Within PBE, Pb2SSe [R-3m, no. 166] ((0001) biaxial strain, ε = +1.5%) is found to have a lowest optical phonon at the zone centre (negative if imaginary) of 16.33 cm⁻¹.
rock-salt SnP [Fm-3m] (-1.5% uniaxial strain along [001]) was studied in vdW-DF2, where its lowest optical phonon at the zone centre (negative if imaginary) equals -80.38 cm⁻¹.
lanthanum scandium oxide [P3m1, no. 156] was studied in AM05, where its lowest optical phonon at the zone centre (negative if imaginary) equals 130.2 cm⁻¹.
wurtzite aluminum monophosphide (at a pressure of 1.5 GPa) was studied in r2SCAN+D3(BJ), where its lowest optical phonon at the zone centre (negative if imaginary) equals 107.5 cm⁻¹ and its mean electronic relative permittivity equals 7.368. As measured, AlP (F-43m) at ambient pressure has an electronic permittivity of 7.54.
A sheet of InGaTe2 was studied in LDA, where its lowest optical phonon at the zone centre (negative if imaginary) equals 36.07 cm⁻¹.
Fe3Co2 [I4/mmm] was studied in PET-OMat-S (machine-learned potential), where its lowest optical phonon at the zone centre (negative if imaginary) equals 164.7 cm⁻¹.
Within LDA, zirconium titanate [I-4m2, no. 119] ((001) biaxial strain, ε = +2%) is found to have a lowest optical phonon at the zone centre (negative if imaginary) of -181.5 cm⁻¹, a mean electronic relative permittivity of 5.665, a long-wavelength refractive index (mean over directions) of 2.380 and a birefringence (extraordinary less ordinary index) of -0.146. Measurements on ZrTiO4 (Pbcn) find a refractive index of 2.2 (film, at 500 nm).
Within PBEsol, NbOs2 [Fd-3m] is found to have a lowest optical phonon at the zone centre (negative if imaginary) of -80.99 cm⁻¹.
Sc4GaN5 [R-3m, no. 166] was studied in SevenNet-l3i5+D3(BJ) (machine-learned potential), where its lowest optical phonon at the zone centre (negative if imaginary) equals 81.28 cm⁻¹.
In3GaSb4 [R3m, no. 160] was studied in PET-OMat-S (machine-learned potential), where its lowest optical phonon at the zone centre (negative if imaginary) equals 20.84 cm⁻¹.
Within MACE-MPA-0 (machine-learned potential), Cu3In2ScO6 [P-3m1, no. 164] is found to have a lowest optical phonon at the zone centre (negative if imaginary) of 27.07 cm⁻¹.
Within MACE-MPA-0 (machine-learned potential), MgZn4CuO6 [P3m1, no. 156] is found to have a lowest optical phonon at the zone centre (negative if imaginary) of 44.74 cm⁻¹.